{"compound": "AsCaCl6Tl", "space_group": "P312, No. 149", "method": "r2SCAN+rVV10", "hole effective mass in the ab plane [mₑ]": 1.2, "hole effective mass along c [mₑ]": 1.2}
{"compound": "AgBiCsRb", "space_group": "P21/m, No. 11", "method": "r2SCAN+rVV10", "ΔE(VB1–VB2) [eV]": 0.04}
{"compound": "Ag2BaMnO8V2", "space_group": "P-3, No. 147", "method": "r2SCAN+U", "cell volume per atom [Å^3/atom]": 13.9, "experiment": "volume 13.95 Å³/atom (diffraction)"}
{"compound": "Rh5Sc", "space_group": "Cmmm, No. 65", "method": "r²SCAN", "real permittivity ε′ at 633 nm": -17, "imaginary part of the dielectric function at 633 nm": 33}
{"compound": "B2NbNi4", "space_group": "Cmmm, No. 65", "method": "r²SCAN", "single-crystal elastic constant C44 [GPa]": 152, "single-crystal elastic constant C55 [GPa]": 200, "single-crystal elastic constant C66 [GPa]": 151}
{"compound": "CrIr2W", "space_group": "Pmm2, No. 25", "method": "r²SCAN", "size of the spin moment per chromium atom with spin-orbit interaction included [μ_B]": 2.55}
{"compound": "Tl3YBi2Se6", "space_group": "C2/m", "method": "r2SCAN+rVV10", "E_hull [meV atom⁻¹]": 2, "E_coh [eV atom⁻¹]": 3.60, "density [g cm⁻³]": 7.54, "ΔEf with SOC [eV atom⁻¹]": -0.787}
{"compound": "LaPdPtSb2", "space_group": "P4/nmm, No. 129", "method": "r²SCAN", "CIELAB lightness": 76, "CIE a*": -5, "CIE 1976 b* coordinate": 4, "CIELAB chroma": 6}
{"compound": "IrScSi2", "space_group": "Pnma, No. 62", "method": "r²SCAN", "reflectivity at 450 nm [%]": 51, "reflectivity at 550 nm [%]": 50, "reflectivity at 633 nm [%]": 46, "reflectivity at 650 nm [%]": 46}
{"compound": "MgAg3Au2", "space_group": "Cmmm", "method": "r²SCAN", "single-crystal elastic constant C11 [GPa]": 130, "single-crystal elastic constant C12 [GPa]": 101, "single-crystal elastic constant C13 [GPa]": 92.9, "single-crystal elastic constant C22 [GPa]": 133, "single-crystal elastic constant C23 [GPa]": 94.4, "single-crystal elastic constant C33 [GPa]": 135}
{"compound": "GeNO2", "space_group": "P2/m, No. 10", "method": "r2SCAN+rVV10", "mh* (2° from a) [mₑ]": 2.2, "mh* (∥ b) [mₑ]": 2.4, "hole effective mass at 2 degrees from the direction perpendicular to the ab plane [mₑ]": 24}
{"compound": "Pd6Te", "space_group": "R-3m, No. 166", "method": "r²SCAN", "worst-axis resistivity scaling figure of merit ρ0 × λ [×10⁻¹⁶ Ω m²]": 13.9}